First-principles data

Experimentally, unstrained LaSO (Cmce) has a volume of 19.43 Å³/atom (diffraction). According to PET-OMAD-S (machine-learned potential), LaSO (space group #64) (under biaxial strain of -0.75% in the (001) plane) has a mean atomic volume of 19 Å^3/atom.
According to MEAM (force field), FeCo7 (space group P-6m2) (+0.8% biaxial strain in the (0001) plane) has a mean atomic volume of 11 Å^3/atom.
According to vdW-DF-C09, KLaSiS4 (space group #11) (under biaxial strain of -1.2% in the (001) plane) has a mean atomic volume of 24 Å^3/atom.
At the GFN1-xTB (tight binding) level, Ge5Si3 (space group #8) (under biaxial strain of +1% in the (001) plane) shows a mean atomic volume of 24 Å^3/atom.
In the lab, AgCrSe2 (R3m) shows a volume of 20.66 Å³/atom (4 K, diffraction). At the GGA-PBEsol level, AgCrSe2 (space group R3m) (no spin) shows a mean atomic volume of 18 Å^3/atom.
At the GGA-PBE level, ZnNb2Se6 (space group #136) (at a pressure of 2 GPa) shows a mean atomic volume of 23 Å^3/atom.
According to PBE+D3(BJ), Hf3S4Se2 (space group #156) has a mean atomic volume of 22 Å^3/atom.
At the GGA-PBE level, Sr2Ag5Zn5 (space group #183) shows a mean atomic volume of 21 Å^3/atom.